DFT results

A15 Nb3Pt (space group Pm-3n) by PBEsol (remark: doubtful) -> density of states within about 0.4 eV of the Fermi level 1.040 states/eV per atom
NbMoS$_3$Se (space group P3m1, No. 156), Bi substitutional on Se (BiSe), sublattice concentration 1/4 by GFN1-xTB (tight binding) -> density of states within about 0.4 eV of the Fermi level 0.545 states/eV per atom
Ge5SiN8 (space group I-4), O substituting for N (next to 2 Ge and 1 Si), 6.25% O by PBE+D3 -> calculated widest gap near the Fermi level 0.932 eV, calculated gap between filled and empty levels 0.018 eV
L12 Fe3Ni (space group Pm-3m), (111) surface, 4.1 Å film by PBE -> mean distance to the nearest neighbour 2.501 Å, distance between the film's outermost nuclei 2.113 Å, shortest distance between two atoms 2.501 Å
ordered Ge$_{0.9}$Si$_{0.1}$ (space group R3m, No. 160), In substitutional on Si (InSi), sublattice concentration 1/4 by PBEsol (remark: doubtful) -> net spin moment of the cell 0.256 μB, largest spin moment on one atom 0.013 μB
β-AlGaO$_3$ by PBE+D3(BJ) (remark: doubtful: it includes the strain energy of another functional's geometry) -> energy of formation -2.4 eV per atom
LaI$_3$ (space group R$\bar{3}$, No. 148) by r²SCAN+D3(BJ) -> volume 48 Å³ per atom
ordered Ga$_{0.5}$Al$_{0.5}$Bi (space group P3m1, No. 156), neutral interstitial Al ($\mathrm{Al_{i}}$), 36-site supercell, all Δμ = 0 relative to the elemental phases by PBEsol -> defect formation energy 1.1 eV
InGaPAs (space group R3m), (11-20) surface, 6.1 Å film by PBEsol -> ionization potential 5.1 eV
HfVO4 (space group P21) by LDA -> largest spin moment on one atom 0.947 μB
In$_6$PAs$_5$ (space group Cm, No. 8) by r²SCAN -> lattice constant a 18.69 Å, lattice constant b 4.299 Å, lattice constant c 8.599 Å
SrAs$_2$O$_6$ (space group P$\bar{3}$1m, No. 162), Si substitutional on As (SiAs), sublattice concentration 1/6 by AM05 -> net spin moment of the cell 1 μB, largest spin moment on one atom 0.128 μB
wurtzite Si$_{0.5}$Ge$_{0.5}$ (space group P6$_3$mc, No. 186), In substitutional on Si (InSi), sublattice concentration 1/18 by r²SCAN -> calculated widest gap near the Fermi level 0.470 eV, calculated gap between filled and empty levels 0.000 eV [measured: Si0.5Ge0.5 (alloy, amorphous): optical gap = 1.43 eV (film, hydrogenated a-Si,Ge:H, about 50 at.% Ge, magnetron sputtered, Tauc plot)]
WN (space group P6$_3$mc, No. 186) by rSCAN -> density of states within about 0.4 eV of the Fermi level 0.657 states/eV per atom
(100) MnFeNi$_2$ surface (space group I$\bar{4}$m2, No. 119), 3.6 Å thick film by PBE -> density of states within about 0.2 eV of the Fermi level 1.068 states/eV per atom, spin polarisation near the Fermi level -62.98 %, largest spin moment on one atom 3.893 μB
Sn$_3$GeSi$_8$ (space group P1, No. 1) by PET-OMat-S (machine-learned potential) -> longitudinal speed of sound in a polycrystal 5.757 km/s, transverse speed of sound in a polycrystal 3.392 km/s, elastic Debye temperature 388.1 K
ScAlIn$_2$O$_6$ (space group R3, No. 146) by MACE-MPA-0+D3(BJ) (machine-learned potential) -> shear modulus (Hill average) 83.60 GPa, Young's modulus (Hill average) 216.8 GPa, elastic constant C11 320.2 GPa, elastic constant C12 148.3 GPa, elastic constant C13 111.3 GPa, elastic constant C33 244.0 GPa
ordered Ge$_{0.3}$Si$_{0.7}$ (space group P1, No. 1), neutral H interstitial ($\mathrm{H_{i}}$), 30-atom supercell by PBE -> largest shift of a host atom 0.465 Å
TaSSe (space group P2$_1$/m, No. 11) by PET-MAD-S 1.6 (machine-learned potential) (remark: doubtful: it includes the strain energy of another functional's geometry) -> energy of formation -1.0 eV per atom
sapphire (Al$_2$O$_3$), (0001)-oriented surface, 8.7 Å thick film by WC -> calculated band gap 5.0 eV [measured: bulk Al2O3 (α, R-3c): band gap = 8.8 eV (300 K)]
CoPtRhCuAl8 (space group Cmmm) by WC (remark: doubtful: it includes the strain energy of another functional's geometry) -> energy of mixing from CoRh2CuAl8 and CoPt2CuAl8 in the Cmmm structure 3.059 meV/atom
Al6PAs3Sb2 (space group P1), S substituting for As (site 3 of 3), 1 in 6 by PBEsol -> calculated gap between filled and empty levels 0.000 eV
α-GeS, 2D sheet, N = 4 layers by rev-vdW-DF2 -> ionization potential 5.1 eV [measured: GeS (orthorhombic (GeS-type, Pnma)): ionisation energy = 5.7 eV (photoemission)]
CaZn$_2$AsSb (space group P3m1, No. 156) by MACE-MPA-0 (machine-learned potential) -> energy of formation -0.5 eV per atom